When germanium(IV) selenide (Fdd2) is calculated with r2SCAN, the calculated smallest direct gap is 1.932 eV. Experimentally, GeSe2 (P21/c) has a band gap of 2.5 eV (crystalline).

We ran LDA on the MgAl$_{2}$N$_{2}$ (11-20) surface (R-3m) (7.6 Å thick) and found that its calculated smallest direct gap is 0.775 eV.

When the (11-20) surface of Mg2SSe (R-3m) (7.5 Å film) is calculated with HSE06@PBE, the calculated smallest direct gap is 2.478 eV.

When a nanosheet of InGaSeTe (R3m) (number of layers: 2) is calculated with PBE+D3, the calculated smallest direct gap is 0.287 eV.

We ran WC on the (001) surface of rock-salt BaO (Fm-3m) (5.5 Å film) (remark: doubtful: the pseudopotential, basis or grid may have caused an error) and found that its calculated smallest direct gap is 2.549 eV. In the lab, bulk BaO (NaCl type, Fm-3m) shows a smallest direct gap of 3.98 eV (single crystal, 2 K, direct gap at X point).

When the ordered Hg$_{0.5}$Cd$_{0.5}$Se (11-20) surface (P3m1) (6.6 Å thick) is calculated with HSEsol, the calculated smallest direct gap is 2.076 eV.

When the caesium hexafluorosilicate (110) surface (Fm-3m) (6.3 Å thick) is calculated with PBEsol, the calculated smallest direct gap is 6.526 eV.

When the (10-10) surface of wurtzite AlN (P63mc) (10.8 Å film) is calculated with HSE06@PBE, the calculated smallest direct gap is 4.036 eV. Experimentally, bulk AlN (adamantine, P63mc) has a band gap of 6.2 eV (300 K).

When tetragonal plumbous oxide is calculated with HSE06@PBE, the calculated smallest direct gap is 3.233 eV. In experiments on it, the smallest direct gap is 2.84 eV (300 K, optical absorption).

When diarsenic trisulfide (P-1) is calculated with PBE+D2, the calculated smallest direct gap is 1.806 eV. When As2S3 (phase not stated) is measured, the smallest direct gap is 2.8 eV (single crystal, absorption).

We ran HSE06@PBE on the (110) surface of SnSe2 (I-42d) (8.2 Å film) and found that its calculated smallest direct gap is 2.014 eV. As measured, bulk SnSe2 (CdI2 type (C6), P-3m1) has a smallest direct gap of 1.62 eV (direct transition, optical absorption).

When the hafnium dioxide (100) surface (Pca2$_{1}$) (10.5 Å thick) is calculated with PBE0@PBE, the calculated smallest direct gap is 6.669 eV. In the lab, bulk HfO2 (monoclinic, P21/c) shows a smallest direct gap of 5.61 eV (powder, 300 K, diffuse reflectance).